Calculated properties

PBEsol gives AgInSb [Ima2, no. 46] a bulk resistivity at room temperature of 33.5 micro-ohm cm. DD-r2SCANH gives BaZn2O3 [Immm, no. 71] a theoretical lowest direct band-gap energy E_dir of 4.615 eV. r2SCAN gives NiPtGe [F-43m, no. 216] (fixed PdPtGe cell) an electronic density of states near the Fermi level (within about 0.2 eV) of 0.464 states/eV per atom, a mean carrier speed at the Fermi energy of 5.972 10⁵ m/s, a spin polarization near EF of 16.06 % and a largest local magnetic moment (spin contribution) of 0.359 Bohr magnetons. r2SCAN-L gives TiNbZn2 [P4/mmm, no. 123] an electronic density of states near the Fermi level (within about 0.2 eV) of 0.664 states/eV per atom and a mean carrier speed at the Fermi energy of 4.001 10⁵ m/s. r2SCAN predicts that RbCO3 [R-3c, no. 167] (-2.4% equibiaxial strain in (11-20)) (remark: doubtful: the average over energy may be far from the value at the Fermi level itself, and can even change the other way) has an electronic density of states near the Fermi level (within about 0.2 eV) of 1.101 states/eV per atom. PET-OMat-S+D3(BJ) (machine-learned potential) predicts that Cd2Zn2S3Se [R3m, no. 160] has a formation energy from the elements of -0.70 eV/atom. PBEsol predicts that rubidium azide [P4/mmm, no. 123] has a bulk modulus K of 20 GPa. When RbN3 (I4/mcm) is measured, the bulk modulus is 24 GPa. HSE06 gives MgHfSb [P4/nmm] an electronic density of states near the Fermi level (within about 0.2 eV) of 0.227 states/eV per atom, a GH of 45.79 GPa, an E_VRH of 115.0 GPa, a C11 of 126.3 GPa, a C12 of 58.91 GPa and a C13 of 43.64 GPa. r2SCAN gives TlRbHgTe [F-43m] an onset of the high-absorption region (α ≥ 10/μm) of 1.751 eV, a reflectance (589 nm) of 41.43 %, a n(589 nm) of 4.156, an imaginary refractive index (589 nm) of 1.341, a n(193 nm) of 0.581 and an imaginary refractive index (193 nm) of 1.373. WC gives YPdZn [Cmcm] an electronic density of states near the Fermi level (within about 0.2 eV) of 0.568 states/eV per atom. HSE06 predicts that SrMg2H6 [P-31m] (-0.75% biaxial strain in the (11-20) plane) has a theoretical lowest direct band-gap energy E_dir of 4.024 eV, an E_strained − E_unstrained of 0.312 meV atom⁻¹ and an average in-plane stress (σxx + σyy)/2 (tensile > 0) of -0.515 GPa. PBEsol gives CaC2N2Se2 [C2/c, no. 15] (remark: without LO-TO splitting) a highest phonon wavenumber at q = 0 (without LO–TO splitting) of 2021 cm^-1. WC predicts that Y2HfN3 [P-3m1] has an electronic density of states near the Fermi level (within about 0.2 eV) of 0.183 states/eV per atom. HSE06 predicts that MgHfAg4 [Cmmm, no. 65] has a theoretical electronic band gap of 0.00 eV. PBEsol predicts that La2YScO6 [P1, no. 1] has a theoretical electronic band gap of 4.06 eV. r2SCAN gives Ag2CdSnTe4 [I-42m, no. 121] (remark: without LO-TO splitting) a highest phonon wavenumber at q = 0 (without LO–TO splitting) of 182 cm^-1. r2SCAN gives Ta2TiSi3C6 [P3m1, no. 156] (under +3.6% shear between [0001] and [11-20]) an electronic density of states near the Fermi level (within about 0.4 eV) of 0.288 states/eV per atom, an E_strained − E_unstrained of 2.716 meV atom⁻¹ and a shearing stress (τ) of 2.016 GPa. rev-vdW-DF2 predicts that Cr2Ni5Pt [I4/mmm, no. 139] (remark: doubtful) has a spin polarization near EF of 61.66 %. EAM (force field) predicts that TaPd2Ni [P4/mmm, no. 123] (-3.6% equibiaxial strain in (001)) (remark: doubtful: it relaxed to a cell whose proportions differ from the given one's by over 8%) has a lowest optical phonon frequency at Γ (imaginary shown as negative) of 76.60 cm^-1. r2SCAN predicts that HfPdTe4 [P-3m1, no. 164] (remark: doubtful) has a direction-averaged Drude plasma frequency of 1.584 eV, an in-plane Drude plasma frequency of 1.571 eV and an intraband plasma frequency ωp (E ∥ c) of 1.609 eV. HSE06 gives Ti4IrZn [P4/mmm, no. 123] a lowest optical phonon frequency at Γ (imaginary shown as negative) of 115.0 cm^-1. TM gives TiFe2Co2Au [Imm2, no. 44] (remark: doubtful) a net spin moment of 1.11 μ_B/atom. PBEsol predicts that VPt [P4/mmm] has a cell volume per atom of 13.8 Å^3/atom. In the lab, it shows a volume of 14.08 Å³/atom (diffraction). PBEsol gives LuPtGe3 [I4mm, no. 107] a ρλ along the c-axis of 30.19 10⁻¹⁶ Ω m². PBEsol gives VPdNi2Ge2 [P4mm, no. 99] (P = 15 GPa) a lowest optical phonon frequency at Γ (imaginary shown as negative) of 110.1 cm^-1. HSE06+BSE predicts that CaTa2O6 [C2/m] has an Eb^exc of the direct-exciton ground state of 1.055 eV, a first bright exciton energy EX of 5.242 eV and a refractive index at λ = 589 nm from the Bethe–Salpeter equation of 2.051. vdW-DF-cx gives PbSiC [Imm2, no. 44] a cell volume per atom of 19.0 Å^3/atom. rSCAN gives CuAgZnTiS4 [I-4] an average electron effective mass of 1.36 mₑ. HSEsol+SOC predicts that TaAl5 [P4/mmm, no. 123] has a theoretical electronic band gap of 0.00 eV. HSE06 gives ZnCP2 [C2/m, no. 12] a theoretical electronic band gap of 0.00 eV. HSE06 gives ZrPd2O6 [P-31m] (-1% uniaxial strain along [1-100]) (remark: doubtful: the k-points may have missed a band edge, or a crossing of bands) a theoretical electronic band gap of 2.75 eV. HSE06 gives NiB4 [R-3m, no. 166] (-2% equibiaxial strain in (0001)) a cell volume per atom of 7.0 Å^3/atom.